First-principles data

CaH2PbO2Br2 (space group Cm) by HSE06 → calculated minimum direct energy gap 4.307 eV
Nb3TiC3 (space group R3m), neutral vacant carbon site (site 2 of 3), supercell of 28 atoms by HISS → density of states N(E) averaged over approximately E_F ± 0.4 eV 0.352 states/eV per atom
MnCa2O4, (010) surface slab, about 14 Å thick, orientation given in the ordered crystal's axes, with lead in place of the outermost calcium by TASK → magnetic moment 0.43 μ_B/atom
Cu2SrO2 (space group I41/amd) by B3LYP → calculated band gap E_g 3.75 eV; vs measured: band gap 3.3 eV (tetragonal, direct)
La2OSe2 (space group Cmc21), (110) surface, 4.0 Å film by HISS → IP 5.15 eV
IrCo7Ni2 (space group C2/m), (100) surface, 6.2 Å film by PBEsol → density of states N(E) averaged over approximately E_F ± 0.2 eV 1.335 states/eV per atom, degree of spin polarisation around E_F -57.63 %, maximum site-projected spin moment 1.909 μB
PtSr2H6 (space group Cmce) by N12-SX → calculated band gap E_g 2.21 eV
(1 1 0)-oriented AlGaNAs surface (space group Pmn21), slab thickness = 12.6 Å by r2SCAN → calculated minimum direct energy gap 0.525 eV
VRh3Ga2 (space group P4/mmm), (110) surface, 4.0 Å film by HSE12s (remark: doubtful: it includes the strain energy of another functional's geometry) → surface formation energy 2.00 J/m2
Zr2ScN3 (space group P-3m1) by PBEsol (remark: without LO-TO splitting) → highest Γ-point phonon frequency 542 1/cm
(0 1 0)-oriented CuClI surface (space group P-1), slab thickness = 11.7 Å by HSEsol (remark: doubtful: the run may have ended in a false, metastable or unconverged electronic or spin state) → calculated band gap E_g 0.00 eV
BaSr3Pd (space group I4mm) by PET-OMAD-S (machine-learned potential) → lowest optical phonon frequency at Γ (imaginary shown as negative) 49.16 1/cm
Ca2MgAg3 (space group P-3m1), (10-10) surface, 8.7 Å film by BEEF-vdW (remark: doubtful) → density of states N(E) averaged over approximately E_F ± 0.2 eV 0.585 states/eV per atom
(1 1 0)-oriented IrYb surface (space group Pm-3m), slab thickness = 11.6 Å by PBEsol → E_vac − E_F 3.68 eV
stishovite (SiO2) (space group P42/mnm), (100) surface, 4.2 Å film by HSE06@PBE → calculated band gap E_g 6.70 eV; vs measured: bulk SiO2 (P42/mnm): optical gap 8.75 eV (single crystal, 290 K, optical absorption threshold)
ordered W1.5Mo0.5Cr (space group P4/mmm) by LDA (remark: doubtful: it includes the strain energy of another functional's geometry) → formation energy per atom 0.07 eV per atom
SnGeSe2 (space group P21/m), sheet, 2 layers by TM → IP 4.67 eV
MgSc3Au2 (space group Pmc21), neutral Mg vacancy, 24-atom cell by r2SCAN → average outward relaxation of the first-neighbor shell around the defect -0.014 Å, maximum host-atom displacement Δr_max 0.237 Å
Zn4Pt5Fe (space group P4/mmm) by PBEsol → magnetic moment 0.35 μ_B/atom
Pt2Pd3Co4Fe (space group Pmmm) by r2SCAN (remark: doubtful: it includes the strain energy of another functional's geometry) → ΔE_mix vs. Pmmm FeCo4Pt5 and Pmmm FeCo4Pd5 -2.092 meV atom⁻¹
MnC2O6 (space group R-3) by HSE06 → calculated band gap E_g 3.31 eV
FeMn2Co3Pt4 (space group Amm2) by PBEsol+DMFT → calculated band gap E_g 0.00 eV
InGaAl2P4 (space group I-42m), (100) surface, 8.4 Å film by r2SCAN → electron affinity χ 4.29 eV
Fe6MnGe6 (space group P6/mmm) by MACE-MPA-0 (machine-learned potential) → lowest optical phonon frequency at Γ (imaginary shown as negative) 51.58 1/cm
VPt6Pd (space group P4/mmm), neutral Pt vacancy (next to 2 Pd, 8 Pt and 2 V), 32-atom cell, from the pure elements by r²SCAN+rVV10 (remark: doubtful: it includes the strain energy of another functional's geometry) → E_form 1.66 eV
Ir2Nb2Ca (space group I4/mmm), scandium substitutional on niobium, 1-in-10 replacement by vdW-DF2 → ΔE_sub -1.09 eV
MnRbCl3 (space group P4/mbm) by PET-OMat-S (machine-learned potential) (remark: not the ground state) → elastic modulus C44 16.11 GPa, highest Gamma-point phonon wavenumber of the calculated cell 252.7 1/cm, polycrystalline Poisson's ratio ν (Hill average) 0.291, polycrystalline longitudinal sound velocity 4.155 km/s, transverse wave speed c_T in a polycrystalline solid 2.256 km/s, θ_D from the mean sound velocity 251.6 K
Al5Y4La (space group P4/mmm) by rev-vdW-DF2 → density of states N(E) averaged over approximately E_F ± 0.2 eV 0.369 states/eV per atom
Zr2TiC2 (space group C2/m) by PBEsol → θ_D from the mean sound velocity 609.9 K
Ti5Mo3 (space group P4/mmm) by r2SCAN → calculated band gap E_g 0.00 eV; vs measured: Ti0.625Mo0.375 (alloy, bcc, Im-3m): band gap 0 eV (a metal, no gap)
(0 1 0)-oriented ordered Mg0.25Zn0.75Se0.25Te0.75 surface (space group Cm), slab thickness = 10.7 Å by LDA → electron affinity χ 3.92 eV
Zn2Ni6Ge (space group P-62m) by PET-OMat-S (machine-learned potential) → formation energy per atom -0.15 eV per atom